Computed values

A neutral Li self-interstitial (Li$_{i}$) in NbLi$_{2}$SbO$_{6}$ (No. 146) (40-atom simulation cell) was studied in LAK, where its calculated max. energy gap near E$_{F}$ equals 3.281 eV and its calculated highest occupied to lowest unoccupied eigenvalue gap equals 0.000 eV.
Within DFT-HSE06, 2H-WSSe (P63mc) is found to have a calculated max. energy gap near E$_{F}$ of 1.504 eV and a calculated highest occupied to lowest unoccupied eigenvalue gap of 1.504 eV. As measured, WSSe (P3m1) has an optical gap of 1.89 eV (film, 1 layer, 4 K, reflectance contrast and photoluminescence).
Y at the Ga position (YGa) in alpha-gallium oxide (No. 167) (site fraction 1/16) was studied in DFT-PBEsol, where its calculated max. energy gap near E$_{F}$ equals 2.649 eV and its calculated highest occupied to lowest unoccupied eigenvalue gap equals 2.649 eV. Measurements on undoped Ga2O3 (α, corundum, R-3c) find a band gap of 5.1 eV.
Al$_{4}$PAs$_{2}$Sb (No. 6) was studied in DFT-PBE, where its calculated max. energy gap near E$_{F}$ equals 0.688 eV and its calculated highest occupied to lowest unoccupied eigenvalue gap equals 0.688 eV.
Within rev-vdW-DF2, Te substituting for S in orthorhombic GeS (Pnma) (1 in 16) is found to have a calculated max. energy gap near E$_{F}$ of 1.058 eV and a calculated highest occupied to lowest unoccupied eigenvalue gap of 1.058 eV. In the lab, undoped GeS (Pnma) shows a band gap of 1.59 eV (single crystal, room-temperature absorption).
Within AM05, Al$_{7}$P$_{2}$As$_{5}$ (No. 160) is found to have a calculated max. energy gap near E$_{F}$ of 1.319 eV and a calculated highest occupied to lowest unoccupied eigenvalue gap of 1.319 eV.
Within r2SCAN+rVV10, a neutral Cs vacancy in Cs2SnBrI5 (I4mm) (36-atom cell) is found to have a calculated max. energy gap near E$_{F}$ of 0.579 eV and a calculated highest occupied to lowest unoccupied eigenvalue gap of 0.000 eV. Experimentally, Cs2SnBrI5 (alloy, Fm-3m) has an optical gap of 1.38 eV (film, UV-vis-NIR absorption edge).
Within DFT-HSE06, Cs2AuCuO2 (C2/m) is found to have a calculated max. energy gap near E$_{F}$ of 2.303 eV and a calculated highest occupied to lowest unoccupied eigenvalue gap of 2.303 eV.